Formula, Space group, System, observed, Method, Remark, Result
Cu3MgPdV3, No. 99, +2.4% biaxial strain in the (001) plane, -, LDA, -, calculated band gap 0.00 eV
Cu7Ir, No. 123, -1.5% uniaxial strain along [110], -, SevenNet-l3i5 (machine-learned potential), -, volume 12.3 Å³/atom
CaO12PbSb4, No. 162, -, -, PET-MAD-S 1.6 (machine-learned potential), -, volume 14.1 Å³/atom
CoHgOSe, No. 156, -, -, PBE, not the ground state, magnetic moment 0.54 μB/atom
CoNi2Al2, I4/mmm, -, -, PBE, -, volume 11.6 Å³/atom
O5Ta2, No. 139, at 2.5 GPa, O5Ta2 (phase not stated) at ambient pressure: band gap = 4.0 eV (approximate), HSE06@PBE, -, calculated band gap 3.50 eV
CuPt-ordered InGaSb2, R3m, -2% biaxial strain in the (0001) plane, -, LDA, without LO-TO splitting, top zone-centre optical mode 217 1/cm
rhombohedral graphite (C), No. 166, -1% biaxial strain in the (0001) plane, unstrained C (R-3m): volume = 8.74 Å³/atom (diffraction), r2SCAN+rVV10, -, volume 8.5 Å³/atom
Ag2AuBi2, No. 64, -, -, r²SCAN, -, longest Ag–X distance (X = first-shell neighbor) 3.025 Å
WMoRu2Co4, Amm2, +3% biaxial strain in the (001) plane, -, BLYP, -, volume 13.4 Å³/atom
Se, No. 152, +1.2% biaxial strain in the (0001) plane, -, revPBE+D3(BJ), -, frequency of the lowest Γ-point optical mode (negative values denote imaginary frequencies) 133.7 1/cm
MoP2, C2/m, +2% uniaxial strain along [010], -, MACE-MPA-0 (machine-learned potential), -, volume 15.0 Å³/atom